Simulation summary

With DFT (PBEsol), we obtain for β-Si$_3$N$_4$ (+1.2% biaxial strain in the (0001) plane) (remark: without LO-TO splitting) a highest phonon wavenumber at q = 0 (without LO–TO splitting) of 1019 cm^-1. When unstrained Si3N4 (P63/m) is measured, the highest zone-centre phonon is 1047 cm⁻¹ (Raman).